1. Mn4NF5 [Cmmm]: r2SCAN+U largest atomic moment 4.25 μB, magnetisation 0.00 T, lead of parallel spins over the best other order -70.5 meV per magnetic atom
2. KCoF$_3$ [#221]: r2SCAN+U largest atomic moment 2.63 μB, magnetisation 0.00 T, lead of parallel spins over the best other order -48 meV per magnetic atom [observed: KCoF3 (P4/mmm): ordered moment 3.33 μB (powder, for Co, neutron diffraction)]
3. Sc3MnC4 [Immm, #71]: r2SCAN meta-GGA largest atomic moment 2.56 μB, magnetisation 0.00 T, size of the spin polarisation at Fermi level 0.0 %, lead of parallel spins over the best other order -43 meV per magnetic atom
4. Ti$_2$CoCu$_3$Al$_2$ [#224]: DFT (PBE) largest atomic moment 0.88 μB, magnetisation 0.00 T, size of the spin polarisation at Fermi level 0.0 %, lead of parallel spins over the best other order -28.2 meV per magnetic atom
5. Ni2MnF6 [P42/mnm]: DFT (PBEsol) largest atomic moment 3.98 μB, magnetisation 0.00 T, lead of parallel spins over the best other order -118 meV per magnetic atom
6. Pb$_3$EuCl$_8$ [#166]: r2SCAN+rVV10 (remark: the magnetic order is undecided) largest atomic moment 6.82 μB, magnetisation 0.23 T, size of the spin polarisation at Fermi level 76 %, lead of parallel spins over the best other order 0.0 meV per magnetic atom
7. SrMo$_6$Se$_2$S$_6$ [#148]: r2SCAN meta-GGA (remark: the magnetic order is undecided) largest atomic moment 0.15 μB, magnetisation 0.07 T, size of the spin polarisation at Fermi level 1 %, lead of parallel spins over the best other order 4.1 meV per magnetic atom
8. Ba$_2$BiCoO$_6$ [#136]: r2SCAN+U largest atomic moment 2.91 μB, magnetisation 0.00 T, lead of parallel spins over the best other order -125 meV per magnetic atom
9. Co$_3$RhN [#221]: r2SCAN meta-GGA largest atomic moment 1.79 μB, magnetisation 1.44 T, size of the spin polarisation at Fermi level 85 %, lead of parallel spins over the best other order 86.3 meV per magnetic atom
10. Li$_2$CrO$_3$ [#2]: r2SCAN+U (remark: the magnetic order is undecided) largest atomic moment 1.57 μB, magnetisation 0.13 T, lead of parallel spins over the best other order -24 meV per magnetic atom
11. Mn$_4$FeCl$_{10}$ [#58]: r2SCAN meta-GGA largest atomic moment 4.41 μB, magnetisation 0.00 T, lead of parallel spins over the best other order -56 meV per magnetic atom
12. BaSrFe4O8 [P-31m]: DFT (PBE) largest atomic moment 3.16 μB, magnetisation 0.00 T, lead of parallel spins over the best other order -662 meV per magnetic atom